Q: What does SevenNet-l3i5 (machine-learned potential) give for Hf2Ag (No. 65)?
A: The polycrystalline transverse sound velocity is 1.338 km/s and the Debye temperature ΘD from the average sound velocity is 164.9 K.

Experiment gives WO3 (phase not stated) a Debye temperature of 380 K (1 to 55 K, calorimetric, heat capacity).
Q: What does PBEsol give for tetragonal WO3 (No. 129)?
A: The polycrystalline transverse sound velocity is 3.750 km/s and the Debye temperature ΘD from the average sound velocity is 516.5 K.

Task: estimate the r2SCAN result for GaAl2P3 (No. 119).
Answer: polycrystalline transverse sound velocity 4.208 km/s and Debye temperature ΘD from the average sound velocity 509.4 K

Task: estimate the EAM (force field) result for TaW2Mo (No. 15).
Answer: polycrystalline transverse sound velocity 2.731 km/s and Debye temperature ΘD from the average sound velocity 358.5 K

Task: estimate the PBE result for Pd2AuAg (C2/m).
Answer: polycrystalline transverse sound velocity 1.876 km/s and Debye temperature ΘD from the average sound velocity 246.8 K

Q: What does SevenNet-l3i5 (machine-learned potential) give for ScInSiGeO7 (No. 5) (C2 order with 100% unlike pairs)?
A: The polycrystalline transverse sound velocity is 3.469 km/s and the Debye temperature ΘD from the average sound velocity is 497.1 K.

Q: What does PBE give for InGa2AlO6 (No. 8)?
A: The polycrystalline transverse sound velocity is 2.827 km/s and the Debye temperature ΘD from the average sound velocity is 418.9 K.

Q: What does PET-OMAD-S (machine-learned potential) give for YSc2N3 (No. 11)?
A: The polycrystalline transverse sound velocity is 5.305 km/s and the Debye temperature ΘD from the average sound velocity is 757.4 K.

Q: What does LDA give for SnSi7 (No. 25)?
A: The polycrystalline transverse sound velocity is 4.336 km/s and the Debye temperature ΘD from the average sound velocity is 518.4 K.

Q: What does PBEsol give for Al2AsSb (No. 115)?
A: The polycrystalline transverse sound velocity is 2.886 km/s and the Debye temperature ΘD from the average sound velocity is 323.2 K.

Q: What does PBE give for CsSnClI2 (No. 47)?
A: The polycrystalline transverse sound velocity is 1.191 km/s and the Debye temperature ΘD from the average sound velocity is 112.7 K.

Task: estimate the PBE+D3(BJ) result for Al5P2As3 (R3m).
Answer: polycrystalline transverse sound velocity 3.713 km/s and Debye temperature ΘD from the average sound velocity 439.8 K

Q: What does MACE-MPA-0+D3(BJ) (machine-learned potential) give for Cu2InScO4 (No. 162)?
A: The polycrystalline transverse sound velocity is 2.507 km/s and the Debye temperature ΘD from the average sound velocity is 354.3 K.

In experiments on CuCl (F-43m), the transverse speed of sound is 1.456 km/s (zincblende, Hill average from single-crystal stiffnesses, ultrasonic pulse).
Q: What does PBEsol give for zinc-blende CuCl (F-43m) (started as zinc blende) (remark: doubtful)?
A: The polycrystalline transverse sound velocity is 1.582 km/s.

Q: What does PBEsol give for MgTiTa2O8 (No. 3)?
A: The polycrystalline transverse sound velocity is 3.367 km/s and the Debye temperature ΘD from the average sound velocity is 504.9 K.

Experiment gives Si (Ia-3) a Debye temperature of 517 K (polycrystal, calorimetric, low-temperature heat capacity). Experiment gives Si (Fd-3m) a transverse speed of sound of 5.34 km/s.
Task: estimate the spline MEAM (force field) result for Si-III.
Answer: polycrystalline transverse sound velocity 5.539 km/s and Debye temperature ΘD from the average sound velocity 712.0 K